{"formula": "β-gallium(III) selenide", "case": "P(Ga) (site 2 of 2), 1/12 substitution", "xc": "HSE06", "calculated widest gap near the Fermi level [eV]": 1.859, "calculated gap between filled and empty levels [eV]": 1.859, "observed": "undoped Ga2Se3 (β, Cc): band gap = 1.98 eV (300 K, electrical)"}
{"formula": "RbZn4As3", "sg": "P4/mmm, tetragonal", "xc": "r2SCAN+rVV10", "calculated widest gap near the Fermi level [eV]": 0.278, "calculated gap between filled and empty levels [eV]": 0.278, "observed": "band gap = 0.58 eV (polycrystal, Arrhenius fit of intrinsic resistivity above 595 K)"}
{"formula": "orthorhombic cesium dihydrogen arsenate", "xc": "MN15-L", "calculated widest gap near the Fermi level [eV]": 4.073, "calculated gap between filled and empty levels [eV]": 4.073}
{"formula": "barium metaniobate", "sg": "Pbam, orthorhombic", "xc": "HSE06", "calculated widest gap near the Fermi level [eV]": 4.133, "calculated gap between filled and empty levels [eV]": 4.133, "observed": "BaNb2O6 (C2221): band gap = 3.84 eV (powder, diffuse reflectance)"}
{"formula": "HfSnO4", "sg": "Pmn21", "case": "N substituting for O (next to 2 Hf and 1 Sn), 6.25% N", "xc": "HSE06@PBE", "calculated widest gap near the Fermi level [eV]": 2.367, "calculated gap between filled and empty levels [eV]": 2.367, "net spin moment of the cell [μB]": 1, "largest spin moment on one atom [μB]": 0.284}
{"formula": "monoclinic yttria", "sg": "C2/m, monoclinic", "xc": "optB88-vdW", "calculated widest gap near the Fermi level [eV]": 4.067, "calculated gap between filled and empty levels [eV]": 4.067, "observed": "Y2O3 (Ia-3): band gap = 5.6 eV (approximate)"}
{"formula": "ScZn3AlO6", "sg": "R3m", "case": "neutral O vacancy (site 6 of 6), 33-atom cell", "xc": "PBEsol", "calculated widest gap near the Fermi level [eV]": 0.883, "calculated gap between filled and empty levels [eV]": 0.883}
{"formula": "magnesium tantalate", "sg": "P42/mnm, tetragonal", "case": "Ge(O) (site 1 of 2), 1/24 substitution", "xc": "DSH", "calculated widest gap near the Fermi level [eV]": 2.808, "calculated gap between filled and empty levels [eV]": 1.990, "observed": "MgTa2O6 (P42/mnm): optical gap = 4.28 eV (at an unstated temperature, from the absorption edge in transmission, on a single crystal)"}
{"formula": "K2LiAlH6", "sg": "Fm-3m, cubic", "case": "Co(Li), 1/4 substitution", "xc": "HSE06", "calculated widest gap near the Fermi level [eV]": 2.064, "calculated gap between filled and empty levels [eV]": 2.064, "net spin moment of the cell [μB]": 2, "largest spin moment on one atom [μB]": 1.859}
{"formula": "In2TiF6", "sg": "C2/m, monoclinic", "case": "O(F) (site 1 of 2), 1/18 substitution", "xc": "HISS", "remark": "doubtful", "calculated widest gap near the Fermi level [eV]": 1.207}
{"formula": "Ga5P2As2Sb", "sg": "C2, monoclinic", "case": "Se(As), 1/6 substitution", "xc": "HSE06", "calculated widest gap near the Fermi level [eV]": 1.416, "calculated gap between filled and empty levels [eV]": 0.000}
{"formula": "Si6Ge5Sn", "sg": "Pm, monoclinic", "xc": "HSE06", "calculated widest gap near the Fermi level [eV]": 0.878, "calculated gap between filled and empty levels [eV]": 0.878}
{"formula": "Ni3Sb4O6F6", "sg": "I-43m, cubic", "case": "S(O), 1/12 substitution", "xc": "HISS", "remark": "not the ground state", "calculated widest gap near the Fermi level [eV]": 4.057, "calculated gap between filled and empty levels [eV]": 4.057, "net spin moment of the cell [μB]": 12, "largest spin moment on one atom [μB]": 1.822}
{"formula": "HgZn4S2Te3", "sg": "R3m, rhombohedral", "case": "neutral V(S) (site 2 of 2), 40-atom host supercell", "xc": "HSE06", "calculated widest gap near the Fermi level [eV]": 0.756, "calculated gap between filled and empty levels [eV]": 0.756}
{"formula": "Cs4RuO4", "sg": "I4/m", "case": "Br substituting for O, 1 in 16", "xc": "HSE06", "remark": "not the ground state; doubtful", "calculated widest gap near the Fermi level [eV]": 0.559}
{"formula": "ordered HfS0.25Se1.75", "sg": "Pm, monoclinic", "case": "Zr(Hf) (site 3 of 4), 1/8 substitution", "xc": "HISS", "calculated widest gap near the Fermi level [eV]": 1.459, "calculated gap between filled and empty levels [eV]": 1.459}